First-principles data

| compound | symmetry | case | functional | remark | result | experiment |
|---|---|---|---|---|---|---|
| hexagonal Mn3Ir2Al3 | P-6m2 | uniaxial strain ε = +1% along [0001] | GGA-PBE | - | electronic density of states near the Fermi level (within about 0.2 eV) 0.610 states/eV per atom; spin polarization near the Fermi level -31.68 %; largest on-site spin moment 3.394 μB; ΔE vs. the undeformed cell 0.944 meV/atom; uniaxial normal stress (compression negative) 2.081 GPa | - |
| hexagonal Pb2Ag2CTe | P-6m2 | - | r2SCAN+rVV10 | - | electronic density of states near the Fermi level (within about 0.2 eV) 0.235 states/eV per atom | - |
| La2WTe6 | R-3 | at 1.5 GPa | r²SCAN | - | electronic density of states near the Fermi level (within about 0.2 eV) 0.596 states/eV per atom | - |
| monoclinic RuPd2NiSi4 | Pm | uniaxial strain ε = -2.4% along [100] | GGA-PBE | - | electronic density of states near the Fermi level (within about 0.2 eV) 0.313 states/eV per atom; ΔE vs. the undeformed cell 4.298 meV/atom; uniaxial normal stress (compression negative) -4.540 GPa | - |
| monoclinic NiZnGa4 | C2/m | -2.25% (001) biaxial strain, out-of-plane dimension fixed | DFT-LDA | - | electronic density of states near the Fermi level (within about 0.2 eV) 0.308 states/eV per atom | - |
| cubic LiAg7 | Fm-3m | uniaxial strain ε = +1.6% along [110] | DFT-LDA | - | electronic density of states near the Fermi level (within about 0.2 eV) 0.274 states/eV per atom; ΔE vs. the undeformed cell 1.407 meV/atom; uniaxial normal stress (compression negative) 1.699 GPa | - |
| rhombohedral Cu2HN | R3m | - | GGA-PBE | - | electronic density of states near the Fermi level (within about 0.2 eV) 0.175 states/eV per atom; average Fermi velocity 2.009 10⁵ m/s | - |
| tetragonal AuBiO2 | P4mm | - | optB88-vdW | doubtful | electronic density of states near the Fermi level (within about 0.2 eV) 0.147 states/eV per atom | - |
| ferrous bromide | - | freestanding sheet, with the lattice vectors of FeCl2 | GGA-PBE | - | electronic density of states near the Fermi level (within about 0.2 eV) 0.764 states/eV per atom; spin polarization near the Fermi level -100 %; largest on-site spin moment 3.372 μB | - |
| orthorhombic HfZr2N3 | Immm | - | GGA-PBEsol | - | electronic density of states near the Fermi level (within about 0.2 eV) 0.318 states/eV per atom; VRH shear modulus G 162.7 GPa; Hill-averaged Young's modulus 407.5 GPa; Poisson's ratio (Hill) 0.252; aggregate compressional wave velocity V_P 7.167 km s⁻¹; shear sound speed (polycrystalline) 4.125 km s⁻¹ | - |
| rhombohedral Ti2CN | R-3m | under biaxial strain of +3% in the (0001) plane | r²SCAN | - | electronic density of states near the Fermi level (within about 0.2 eV) 0.313 states/eV per atom; average Fermi velocity 6.127 10⁵ m/s | - |
| cubic PtLi | Pm-3m | - | DFT-LDA | - | electronic density of states near the Fermi level (within about 0.2 eV) 0.353 states/eV per atom; average Fermi velocity 9.956 10⁵ m/s | - |
| trigonal Ni2Ga3 | P-3m1 | - | GGA-PBEsol | - | electronic density of states near the Fermi level (within about 0.2 eV) 0.283 states/eV per atom | - |
| CoPdGeSi | Pm | - | GGA-PBE | - | electronic density of states near the Fermi level (within about 0.2 eV) 0.367 states/eV per atom | - |
| tetragonal In2AsBi | P-4m2 | - | rSCAN | - | electronic density of states near the Fermi level (within about 0.2 eV) 0.401 states/eV per atom; average Fermi velocity 10.24 10⁵ m/s | - |
| tetragonal KSn2PCl6 | P4/mmm | - | GGA-PBEsol | - | electronic density of states near the Fermi level (within about 0.2 eV) 1.368 states/eV per atom | - |
| In | I4/mmm | +1.2% biaxial strain in the (001) plane | PW91 | - | electronic density of states near the Fermi level (within about 0.2 eV) 0.470 states/eV per atom; average Fermi velocity 14.12 10⁵ m/s | - |
| rhombohedral dicalcium nitride | R-3m | - | GGA-PBEsol | - | electronic density of states near the Fermi level (within about 0.2 eV) 0.287 states/eV per atom; average Fermi velocity 4.791 10⁵ m/s; orientationally averaged unscreened plasma frequency 2.772 eV; ħω_p,ab 3.324 eV; unscreened plasma frequency along c 0.976 eV; direction-averaged ρλ 31.09 10⁻¹⁶ Ω m² | plasma energy = 2.78 eV (Drude-Lorentz fit to reflectivity) |
| monoclinic Cr2AlBi | P2_1 | +3% (001) biaxial strain, out-of-plane dimension fixed | DFT-LDA | - | electronic density of states near the Fermi level (within about 0.2 eV) 1.134 states/eV per atom; spin polarization near the Fermi level 33.61 %; largest on-site spin moment 1.152 μB; half-trace of the in-plane stress tensor (compression negative) 7.798 GPa | - |
| rhombohedral Li2Br3 | R-3c | - | AM05 | - | electronic density of states near the Fermi level (within about 0.2 eV) 1.048 states/eV per atom | - |
| trigonal LaAl2Ge2 | P-3m1 | under biaxial strain of +0.75% in the (0001) plane | GGA-PBEsol | - | electronic density of states near the Fermi level (within about 0.2 eV) 0.361 states/eV per atom; ΔE vs. the undeformed cell 0.950 meV/atom; half-trace of the in-plane stress tensor (compression negative) 0.819 GPa | - |
| orthorhombic ZrTa2TiSi4 | Pmmm | - | GGA-PBEsol | - | electronic density of states near the Fermi level (within about 0.2 eV) 0.491 states/eV per atom | - |
| orthorhombic Ti3VSi4 | Pmmm | uniaxial strain ε = +2.4% along [100] | r²SCAN | - | electronic density of states near the Fermi level (within about 0.2 eV) 0.603 states/eV per atom | - |
| cubic Ru3RhAl4 | Im-3m | - | GGA-PBE | - | electronic density of states near the Fermi level (within about 0.2 eV) 0.710 states/eV per atom; VRH shear modulus G 105.4 GPa; Hill-averaged Young's modulus 269.5 GPa; single-crystal elastic constant C11 320.2 GPa; single-crystal elastic constant C12 144.2 GPa; single-crystal elastic constant C44 118.9 GPa | - |
| orthorhombic ScCrH2 | Pmmm | uniaxial strain ε = +2% along [001] | GGA-PBEsol | - | electronic density of states near the Fermi level (within about 0.2 eV) 0.457 states/eV per atom; average Fermi velocity 3.077 10⁵ m/s; spin polarization near the Fermi level -9.65 %; largest on-site spin moment 1.725 μB; ΔE vs. the undeformed cell 1.452 meV/atom; uniaxial normal stress (compression negative) 1.992 GPa | - |
| monoclinic CoNiSi2 | P2_1 | with the lattice vectors of RuNiSi2 | r²SCAN | - | electronic density of states near the Fermi level (within about 0.2 eV) 0.441 states/eV per atom | - |
| hexagonal HfNbN2 | P-6m2 | - | TPSS | - | electronic density of states near the Fermi level (within about 0.2 eV) 0.345 states/eV per atom; average Fermi velocity 4.547 10⁵ m/s | - |
| tetragonal Ca2FeTaO6 | P4/mmm | - | GGA-PBE | doubtful: the average over energy may be far from the value at the Fermi level itself, and can even change the other way | electronic density of states near the Fermi level (within about 0.2 eV) 0.286 states/eV per atom; spin polarization near the Fermi level -48.09 % | - |
| hexagonal NaAg3Al | P6/mmm | - | r²SCAN | - | electronic density of states near the Fermi level (within about 0.2 eV) 0.248 states/eV per atom | - |
| cubic Ag2Y | Fd-3m | - | r²SCAN | - | electronic density of states near the Fermi level (within about 0.2 eV) 0.767 states/eV per atom | - |
| monoclinic Ge4Si3C | Cm | under biaxial strain of -1.2% in the (001) plane | r²SCAN | - | electronic density of states near the Fermi level (within about 0.2 eV) 0.083 states/eV per atom; ΔE vs. the undeformed cell 3.353 meV/atom; half-trace of the in-plane stress tensor (compression negative) -2.395 GPa | - |
| AuCoSn8 | C222 | - | optB88-vdW | doubtful | electronic density of states near the Fermi level (within about 0.2 eV) 0.426 states/eV per atom | - |